Calculated properties

| Crystal | Space group | System | experiment | Functional | Remark | Result |
|---|---|---|---|---|---|---|
| rocksalt stannous selenide (001) surface | - | 6.0 Å film | - | MACE-MPA-0 (machine-learned potential) | - | surface energy 0.07 J/m² |
| Li2NbBiO6 (11-20) surface | R-3 | 5.2 Å film | - | PBEsol | - | ionization potential 6.76 eV |
| Ag3Sn | P-6m2 | - | - | PBEsol | - | density of states within about 0.4 eV of the Fermi level 0.279 states/eV per atom |
| CuO (copper monoxide) | P4_2/mmc | (101) surface plane, 7.7 Å film | - | WC | - | density of states within about 0.2 eV of the Fermi level 0.711 states/eV per atom |
| InGaAl2O6 | Cm | zinc replacing aluminum (Zn_Al) (6-fold site), 1 in 6 | - | PET-OMat-S (machine-learned potential) | - | substitution energy 5.25 eV |
| tetragonal hafnium(IV) oxide (100) surface | - | 7.2 Å film | bulk HfO2 (monoclinic, P21/c): smallest direct gap 5.61 eV (powder, 300 K, diffuse reflectance) | LDA | - | computed smallest direct gap 3.758 eV |
| Ru3Rh | P-6m2 | neutral Rh vacancy, 36-atom cell | - | r2SCAN | - | density of states within about 0.4 eV of the Fermi level 0.904 states/eV per atom |
| ZrSnS4 | P2/m | two-dimensional (2D) nanosheet, 1 layer | - | PET-OMat-S+D3(BJ) (machine-learned potential) | - | cleavage energy 0.36 J/m² |
| MgZnSi2O6 | Cm | - | - | PBEsol | doubtful: the cell and its end members may not have kept one structure | energy of mixing from MgSiO3 and ZnSiO3 in the C2/m structure 10.41 meV/atom |
| AuSe (gold monoselenide) | C2/m | (010) surface plane, 7.5 Å film | - | LDA | - | surface energy 0.95 J/m² |
| HfTiC (11-20) surface | R3m | 4.7 Å film | - | SevenNet-0 (machine-learned potential) | - | surface energy 2.33 J/m² |
| 2H-germanium carbide (10-10) surface | - | 14.1 Å film, hydrogen-capped | - | PBE | - | electron affinity 1.84 eV |
| zincblende gallium(III) antimonide | - | - | a = 6.095 Å (298 K), density 5.619 g/cm³ (sphalerite) | PBEsol | - | lattice constant a 6.115 Å; density 5.563 g/cm³; mean distance to the nearest neighbour 2.648 Å; mean distance from Ga to its 4 nearest neighbours 2.648 Å |
| BiFe2AlO6 | R3 | - | - | PBE | - | largest spin moment on one atom 3.490 μB |
| CsScBr2Cl | Cmmm | neutral cesium vacancy defect (Vac_Cs), under +2.25% of biaxial strain in the (110) plane, 30-atom cell | - | PBEsol | - | density of states within about 0.4 eV of the Fermi level 0.532 states/eV per atom |
| TaAsBr | - | two-dimensional (2D) nanosheet | - | PBE | doubtful | work function 3.91 eV |
| Al4GaAs5 | Cm | - | - | LDA | - | volume 22.4 Å³ per atom |
| In2NAs | R3m | under -2% of biaxial strain in the (0001) plane (on the ordered crystal's own axes) | - | r2SCAN | - | density of states within about 0.4 eV of the Fermi level 0.154 states/eV per atom |
| InGaO3 | R3c | neutral indium-on-gallium antisite defect (In_Ga), 40-atom cell, from the pure elements | - | LDA | doubtful: it includes the strain energy of another functional's geometry | formation energy 0.92 eV |
| CuZnSe2 | R3m | (11-20) surface, 7.9 Å film | - | r2SCAN+D3(BJ) | - | work function 5.79 eV |
| Na2Bi2SeS3 | Imm2 | - | - | LDA | - | volume 22.9 Å³ per atom |
| Cr3Fe4 (100) surface | C2/m | 4.1 Å film | - | SevenNet-0 (machine-learned potential) | - | surface energy 2.70 J/m² |
| CoRhAg2Cu4 | P4/nmm | - | - | r2SCAN | - | net magnetic moment 0.23 μB per atom |
| Ge3C (100) surface | P-4m2 | 16.3 Å film | - | PBE | doubtful: it includes the strain energy of another functional's geometry | surface energy 0.45 J/m² |
| LaYAl6 (11-20) surface | P-6m2 | 16.1 Å film | - | PBEsol | - | work function 3.69 eV |
| Cd8S5Se3 | P3m1 | bromine replacing sulfur (Br_S) (site 3 of 5), 1 in 15 | - | PBE+D3 | doubtful: it includes the strain energy of another functional's geometry | substitution energy 0.60 eV |
| PrFe2GaSb (100) surface | I4mm | 6.1 Å film | - | LDA | doubtful | density of states within about 0.2 eV of the Fermi level 1.482 states/eV per atom |
| InAlP2 | P3m1 | silicon replacing aluminum (Si_Al), 1 in 9 | - | PET-OMat-S (machine-learned potential) | - | substitution energy 1.43 eV |
| HfZrN2 | P-1 | neutral nitrogen vacancy defect (Vac_N) (next to 2 Hf and 4 Zr), 32-atom cell, from the pure elements | - | r2SCAN | doubtful: it includes the strain energy of another functional's geometry | formation energy 3.44 eV |
| LaAuAl3 (100) surface | I4mm | 8.7 Å film | - | PBE | - | work function 4.01 eV |
| SnGe5N8 | Pm | - | - | PBE | doubtful | hole mass (harmonic mean over directions) 5.001 m_e |
| Al4P3As | Pm | neutral phosphorus vacancy defect (Vac_P) (site 1 of 3), 32-atom cell, from the pure elements | - | revTPSS | doubtful: it includes the strain energy of another functional's geometry | formation energy 4.45 eV |